| compound | symmetry | system | experiment | method | V/N [Å^3/atom] |
|---|---|---|---|---|---|
| Al6TeO12 | R-3, rhombohedral | - | - | HSE06 | 9.0 |
| MgLa2CoCd | P4/mmm, tetragonal | - | - | MACE-MPA-0 (machine-learned potential) | 28.2 |
| Zr2SnSSe5 | Cm, monoclinic | - | - | rev-vdW-DF2 | 25.3 |
| rock-salt vanadium carbide | Fm-3m, cubic | - | volume = 9.14 Å³/atom (diffraction) | PET-MAD-S 1.6 (machine-learned potential) | 8.9 |
| Pd2AgSn | Pmmm, orthorhombic | - | - | PBEsol | 16.4 |
| Pb2CdS3 | I4/mmm, tetragonal | +1% biaxial strain parallel to (110) | - | r2SCAN | 25.4 |
| Zn4TeSSe2 | Pm, monoclinic | Pm ordering, 46% unlike pairs | - | PET-OMat-S (machine-learned potential) | 24.2 |
| CoAl3 | P63/mmc | - | - | r2SCAN | 13.8 |
| C15 ZrCo2 | - | - | volume = 13.89 Å³/atom (diffraction) | PBEsol | 13.1 |
| Li3In2 | R-3m, rhombohedral | - | volume = 19.18 Å³/atom (diffraction) | PBEsol | 18.4 |
| CsPo | Pbam | +2% biaxial strain in the (001) plane | - | r2SCAN | 49.9 |
| Ge3Sn3Se5Te | C2/m, monoclinic | - | - | r2SCAN | 25.6 |
| SiGe4 | R-3m, rhombohedral | - | - | PBEsol | 22.2 |
| K2AgAuSe2 | C2/m, monoclinic | - | - | HSE06 | 30.7 |
| beta-gallium selenide | - | +0.5% [0001] uniaxial strain | unstrained GaSe (P63/mmc): volume = 24.24 Å³/atom (diffraction) | HSE06+D3 | 25.2 |
| SiC2N4 | Pn-3m, cubic | +3.6% biaxial strain parallel to (111) | - | PBEsol | 20.6 |